First-principles data

ordered Ba0.5Sr0.5O (P4/mmm, No. 123)
functional: HISS
computed smallest direct gap: 4.195 eV
shear modulus (Hill average): 48.40 GPa
Young's modulus (Hill average): 122.7 GPa
elastic constant C11: 150.9 GPa
elastic constant C12: 59.74 GPa
elastic constant C13: 52.85 GPa

C8H8BrNO2 (P21, No. 4), strained +6.75% in shear between [100] and [010]
functional: DFT-LDA
computed smallest direct gap: 2.530 eV

O2PbZn (P4mm, No. 99)
functional: HSE06 hybrid DFT
computed smallest direct gap: 2.068 eV

IPbSbSe2 (C2/m, No. 12), at 6 GPa
functional: r2SCAN meta-GGA
computed smallest direct gap: 1.173 eV

ClGeH2I (Pna21, No. 33)
functional: r2SCAN meta-GGA
computed smallest direct gap: 3.997 eV

C25H20BrNO3 (P1)
functional: rVV10
computed smallest direct gap: 2.991 eV

ordered Si0.5Sn0.5 (P63mc, No. 186)
functional: HSE06 hybrid DFT
computed smallest direct gap: 1.034 eV
shear modulus (Hill average): 44.01 GPa
Young's modulus (Hill average): 107.8 GPa
elastic constant C11: 129.7 GPa
elastic constant C12: 38.62 GPa
elastic constant C13: 27.10 GPa

Cl2MgSSr (P2/m, No. 10)
functional: DFT (PBEsol)
computed smallest direct gap: 2.992 eV

GeLi4S6Si (Cm, No. 8), +1.5% (001) biaxial strain
functional: DFT-LDA
computed smallest direct gap: 1.201 eV

Kr (P63/mmc), at 1.5 GPa
functional: TASK
computed smallest direct gap: 11.41 eV
experiment: Kr (Fm-3m) at ambient pressure: band gap 11.59 eV

TlVF8 (Amm2)
functional: M06-SX
computed smallest direct gap: 4.732 eV

C14H16Ag2N6O8 (P-1, No. 2), at 2 GPa
functional: HSE06+D3(BJ)
computed smallest direct gap: 4.214 eV

Mg3Pb3SSe5 (P3m1, No. 156), strained +3% in shear between [0001] and [1-100]
functional: DFT (PBEsol)
computed smallest direct gap: 0.755 eV

MgHg2Zn3S6 (Pmm2), at 2 GPa
functional: DD-RSH-CAM
computed smallest direct gap: 2.429 eV

BrCsI6 (R-3m, No. 166)
functional: DD-RSH-CAM
computed smallest direct gap: 2.233 eV
median energy of the optical transitions: 4.410 eV

C11H7N (P21, No. 4), at 3 GPa
functional: optB86b-vdW
computed smallest direct gap: 2.502 eV

HgPb3SSe3 (Cm, No. 8)
functional: HISS
computed smallest direct gap: 1.392 eV
hole mass (harmonic mean over directions): 0.336 m_e

Ag5F4I (I4/m, No. 87), (001) biaxial strain, ε_∥ = +2.25%, ε_⊥ = 0
functional: HSE06 hybrid DFT
computed smallest direct gap: 2.293 eV
energy relative to the unstrained cell: 6.001 meV/atom
mean in-plane stress, positive in tension: 2.501 GPa

C2CaGeO6 (R-3, No. 148), lattice parameters set to CaSnC2O6 values
functional: HSE06 hybrid DFT
computed smallest direct gap: 5.104 eV
median energy of the optical transitions: 8.860 eV

vanadium pentoxide (P-1, No. 2)
functional: GW (G0W0@HSE06)
computed smallest direct gap: 4.551 eV
experiment: V2O5 (Pmmn): smallest direct gap 2.3 eV (powder, diffuse reflectance)

Pb2SSe3Sn2 (P3m1, No. 156)
functional: HSE06 hybrid DFT
computed smallest direct gap: 1.346 eV

BaTiO3 (I4/m)
functional: HSE06 hybrid DFT
computed smallest direct gap: 4.018 eV
experiment: BaTiO3 (P4mm): smallest direct gap 3.05 eV (298 K, optical absorption)

Cu2SSiTe3Zn (Pc, No. 7)
functional: HSE06 hybrid DFT
computed smallest direct gap: 1.274 eV

KVBr6 (F-43m)
functional: HSE06 hybrid DFT
computed smallest direct gap: 1.300 eV
median energy of the optical transitions: 3.734 eV

C5H5NO3S (P21/c, No. 14), at 6 GPa
functional: HSE06+D3(BJ)
computed smallest direct gap: 4.120 eV

PbS2Sn (Amm2, No. 38)
functional: HSE06 hybrid DFT
remark: doubtful: the k-points may have missed a band edge, or a crossing of bands
computed smallest direct gap: 1.735 eV

SSeTe4Zn6 (Cm, No. 8)
functional: HSE06 hybrid DFT
computed smallest direct gap: 2.047 eV

MoCl6 (P-31m), at 2 GPa
functional: HSE06+D3
computed smallest direct gap: 1.759 eV

tantalum pentoxide (Cmmm, No. 65)
functional: SCAN
computed smallest direct gap: 3.215 eV
experiment: Ta2O5 (Amm2): band gap 4.0 eV (powder, diffuse reflectance)

Ba2O5Sc2 (C2/m, No. 12)
functional: HSE06 hybrid DFT
computed smallest direct gap: 5.421 eV
median energy of the optical transitions: 9.738 eV

ordered Ge0.75Si0.25C (P-6m2, No. 187), +2% uniaxial deformation along [11-20], cell otherwise fixed
functional: r2SCAN+rVV10
computed smallest direct gap: 1.632 eV

F6H8N2Ti (P-3m1, No. 164)
functional: DD-r2SCANH
computed smallest direct gap: 10.35 eV
median energy of the optical transitions: 18.61 eV